Simulation summary

LiAg4H5 (space group I4/m)
functional: HSE06
remark: doubtful
calculated smallest direct gap: 1.666 eV

RbMgTlF$_{4}$ (space group I4mm, #107), +1.2% (001) biaxial strain
functional: r2SCAN+D4
calculated smallest direct gap: 4.714 eV

HfTiGe$_{2}$O$_{8}$ (space group Cmmm, #65)
functional: r2SCAN+SOC
calculated smallest direct gap: 1.947 eV

Ba$_{3}$BeN$_{2}$O (space group P4/mmm, #123)
functional: HISS+SOC
calculated smallest direct gap: 1.700 eV

yttrium oxybromide (space group P4/nmm, #129)
functional: r2SCAN+SOC
calculated smallest direct gap: 4.975 eV

ScCu$_{3}$Al$_{2}$O$_{6}$ (space group P-3m1, #164)
functional: HSE06
calculated smallest direct gap: 3.510 eV

KClF (space group I4/mmm, #139)
functional: B1WC
calculated smallest direct gap: 4.571 eV

CaAl$_{2}$C$_{2}$ (space group P-3m1, #164), under an applied pressure of 4 GPa
functional: M06-SX
calculated smallest direct gap: 2.964 eV

GaIn$_{2}$AlN$_{4}$ (space group Cmmm, #65)
functional: HSE12s
calculated smallest direct gap: 2.005 eV

yttrium oxyfluoride (space group P4/nmm, #129)
functional: HISS
calculated smallest direct gap: 5.209 eV
lab value: YOF (R-3m): band gap = 7.2 eV (powder)

Ca2Hf3O8 (space group C2/m), +2.25% shear strain between [100] and [010]
functional: HSE06
calculated smallest direct gap: 5.986 eV

seleninyl fluoride (space group P1, #1), under an applied pressure of 3 GPa
functional: HSE06+D3(BJ)
calculated smallest direct gap: 6.104 eV

BeCd$_{3}$S$_{2}$Te$_{2}$ (space group Fmm2, #42)
functional: HSE06
calculated smallest direct gap: 1.670 eV

wurtzite zinc telluride, +3% biaxial (11-20) strain at constant perpendicular cell length
functional: r2SCAN
calculated smallest direct gap: 1.412 eV
lab value: ZnTe (P63mc): band gap = 2.3 eV (nanostructure, micro-photoluminescence of single nanowires at room temperature)

BaCa$_{2}$O$_{3}$ (space group Immm, #71)
functional: PBEsol
calculated smallest direct gap: 2.775 eV

AgMgAsS4 (space group I-4)
functional: evGW0@r2SCAN
calculated smallest direct gap: 3.510 eV

Ba$_{2}$AuP (space group Fm-3m, #225)
functional: HSE06
calculated smallest direct gap: 1.327 eV

Ba$_{2}$BeN$_{2}$ (space group I4/mmm, #139), +1.5% axial strain along [100] at fixed cross-section
functional: GW (G₀W₀@PBE)
calculated smallest direct gap: 1.696 eV

Mg$_{2}$ZnN$_{2}$ (space group I4/mmm, #139)
functional: PBE0-1/3
calculated smallest direct gap: 2.717 eV

InAlP$_{2}$ (space group P-4m2, #115), under an applied pressure of 0.5 GPa
functional: HSE06
calculated smallest direct gap: 2.123 eV
lab value: In0.5Al0.5P (zincblende random alloy, F-43m): smallest direct gap = 2.6 eV (film, low-temperature optical absorption)

HfGeSi$_{2}$O$_{8}$ (space group Immm, #71)
functional: HSE06
calculated smallest direct gap: 4.608 eV
hole mass (harmonic mean over directions): 1.484 m_e

BeAg₂TiSe₄ (space group I4̄, tetragonal), at 1 GPa
functional: TPSS
calculated smallest direct gap: 1.432 eV

LaLuO3 (space group Pnma), +2% biaxial strain in the (001) plane
functional: HSE06
calculated smallest direct gap: 6.305 eV
lab value: unstrained LaLuO3 (perovskite, Pnma): optical gap = 5.6 eV

Na$_{2}$CuAg$_{3}$Cl$_{6}$ (space group C2, #5), -2.4% (100) biaxial strain
functional: HSE06
calculated smallest direct gap: 2.720 eV